Computed values

Within r2SCAN, Cu2Ni2AgAuIn4 (No. 8) is found to have a calculated band gap of 0.0 eV.
lanthanum scandium oxide (LaSc3O6) (No. 146) was studied in r2SCAN (remark: without LO-TO splitting), where its top optical phonon equals 667 cm-1.
Within r2SCAN, barium iridium antimonide (BaIr2Sb2) (No. 139) is found to have a phonon-limited resistivity at 300 K of 54 μΩ cm.
Within HSE06, Cu4SiGeS6 (Cm) (on the lattice of Cu4SiGeSe6) is found to have a calculated smallest direct gap of 0.369 eV.
the Ru-Ag-Zn-Sn compound RuAgZnSn (No. 216) (using the RuRhZnSn cell parameters) was studied in PBEsol (remark: doubtful: differences from other cells or methods may come from unequal k-meshes, smearings or other settings), where its lowest optical phonon at the zone centre (negative if imaginary) equals 148.7 cm⁻¹.
chromium aluminum germanide (Cr6AlGe) (No. 200) was studied in r2SCAN, where its lowest optical phonon at the zone centre (negative if imaginary) equals 166.3 cm⁻¹.
the Ti-Mo-Cu compound Ti4MoCu3 (No. 99) was studied in LDA, where its calculated band gap equals 0.0 eV.
the Mn-Co compound MnCo (No. 221) (biaxially strained by +2.4% in the (110) plane) was studied in HSE06, where its density of states within about 0.2 eV of the Fermi level equals 0.451 states/eV per atom, its spin polarisation near the Fermi level equals -46.11 % and its largest spin moment on one atom equals 3.994 μB.
Within r2SCAN+rVV10, Zn2HgSeTe2 (No. 8) is found to have a mean electron mass of 0.06 m_e.
rhombohedral GeTe (+1% [1-100] uniaxial strain) was studied in HSE06, where its lowest optical phonon at the zone centre (negative if imaginary) equals 98.84 cm⁻¹.
RhHf (Pm-3m) was studied in r2SCAN, where its density of states within about 0.2 eV of the Fermi level equals 0.855 states/eV per atom and its mean Fermi velocity equals 5.828 10⁵ m/s.
Ba3Sr3SSe3Te2 (No. 8) was studied in PET-OMAD-S+D3(BJ) (machine-learned potential), where its energy of formation equals -2.0 eV/atom.
RbIBr2 (No. 194) was studied in PBEsol, where its volume equals 53 Å³/atom.
Sn2HfSiO6 (R3) was studied in r2SCAN+rVV10, where its calculated smallest direct gap equals 3.553 eV.
Within r2SCAN, V2Al (Cmcm) is found to have an energy of formation of -0.2 eV/atom.
Within r2SCAN, rock-salt CdSe (biaxially strained by -1.2% in the (110) plane) is found to have a density of states within about 0.2 eV of the Fermi level of 0.153 states/eV per atom, a mean Fermi velocity of 3.133 10⁵ m/s, an energy relative to the unstrained cell of 2.556 meV/atom and a mean in-plane stress, positive in tension of -1.498 GPa.
Within r2SCAN+rVV10, h-BN (No. 194) (under +1.5% shear between [1-100] and [0001]) is found to have a lowest optical phonon at the zone centre (negative if imaginary) of 52.65 cm⁻¹.
Within PBEsol, Al2CO (No. 166) (remark: doubtful) is found to have a static permittivity of 15.
Within LDA, CoTeI (No. 59) (+2.4% [100] uniaxial strain) is found to have a volume of 25 Å³/atom.
IrSnTe (P21/c) (-1.5% biaxial strain in the (001) plane) was studied in PBEsol (remark: without LO-TO splitting), where its top optical phonon equals 233 cm-1.
Ge4SSeTe2 (No. 160) (under an applied pressure of 3 GPa) was studied in PET-MAD-S 1.6 (machine-learned potential) (remark: without LO-TO splitting), where its top optical phonon equals 243 cm-1.
Within PET-OMAD-S+D3(BJ) (machine-learned potential), hafnium zirconium titanium sulfide (HfZrTiS6) (No. 8) (uniaxial strain ∥ [010]: +2.4%, transverse dimensions constant) is found to have a lowest optical phonon at the zone centre (negative if imaginary) of 61.13 cm⁻¹.
Cs3Au2Cl2Br3 (No. 139) was studied in PBEsol, where its energy of formation equals -1.1 eV/atom.
Within DD-RSH-CAM, indium aluminum antimonide (InAlSb2) (No. 115) (biaxially strained by -1.6% in the (001) plane) is found to have a calculated band gap of 1.1 eV.
PbMg2SeTe2 (No. 8) was studied in AM05, where its hole mass (harmonic mean over directions) equals 0.644 m_e.
strontium lanthanum iron oxide (Sr2LaFe3O9) (No. 164) was studied in LDA+U, where its net moment equals 0.9 μB/atom.
Within r2SCAN, barium calcium lead selenide (Ba2CaPbSe4) (No. 10) (using the Ba2CaPbTe4 cell parameters) is found to have a mean distance to the nearest neighbour of 3.331 Å and a mean distance from the Se site to its 6 nearest neighbours of 3.386 Å.
SiGe5N8 (No. 9) was studied in HSE12, where its volume equals 12 Å³/atom.
NaSrSb (F-43m) was studied in PBEsol+D3 (remark: without LO-TO splitting), where its top optical phonon equals 147 cm-1.
Within Stillinger-Weber (force field), CdZn3Se3Te (Cm) (-3% uniaxial strain along [001]) is found to have a volume of 25 Å³/atom.
Within PET-MAD-S 1.6 (machine-learned potential), Mg3CuS3Se (No. 8) is found to have a volume of 22 Å³/atom.
Within PBEsol, NiAs-type NbS (P63/mmc) (-1.5% biaxial strain in the (10-10) plane) is found to have a volume of 15 Å³/atom. Experiment gives unstrained NbS (P63/mmc) a volume of 15.42 Å³/atom (diffraction).